In2BP2As (I-4m2, #119)
functional: LDA
remark: without LO-TO splitting
ω_max(Γ): 571 1/cm

TaVN2 (P-6m2)
functional: PBEsol
remark: without LO-TO splitting
ω_max(Γ): 652 1/cm

δ′-niobium(III) nitride
functional: PBEsol
remark: without LO-TO splitting
ω_max(Γ): 662 1/cm

CaCu5-type YCu5 (P6/mmm, #191)
functional: PBEsol
remark: without LO-TO splitting
ω_max(Γ): 282 1/cm

VNbCO (P3m1)
functional: PBEsol
remark: without LO-TO splitting
ω_max(Γ): 705 1/cm

rubidium fluosilicate (Fm-3m, #225)
functional: PBEsol
remark: without LO-TO splitting
ω_max(Γ): 718 1/cm
expt.: highest zone-centre phonon = 732 cm⁻¹ (powder, infrared absorption in Nujol mull)

dolomite CaMgC2O6 (R-3, #148), (0001) biaxial strain, ε = -3%
functional: PBEsol
remark: without LO-TO splitting
ω_max(Γ): 1463 1/cm
expt.: unstrained CaMgC2O6 (R-3): highest zone-centre phonon = 1441 cm⁻¹ (295 K, Raman)

zinc-blende ZnO, at 2 GPa
functional: PBEsol
remark: without LO-TO splitting
ω_max(Γ): 396 1/cm
expt.: ZnO (P63mc) at ambient pressure: highest zone-centre phonon = 551.7 cm⁻¹ (single crystal, 10 K, inelastic neutron scattering)

TiTaC (R3m, #160)
functional: MACE-MPA-0 (machine-learned potential)
remark: without LO-TO splitting
ω_max(Γ): 551 1/cm

Ti3Sb (Pm-3n)
functional: PET-OMAD-S (machine-learned potential)
remark: without LO-TO splitting
ω_max(Γ): 273 1/cm

nickel monotelluride (P63/mmc, #194), in the PdTe lattice
functional: PET-OMat-S (machine-learned potential)
remark: without LO-TO splitting
ω_max(Γ): 99 1/cm

CaCd2P2 (P-3m1, #164)
functional: PBEsol
remark: without LO-TO splitting
ω_max(Γ): 254 1/cm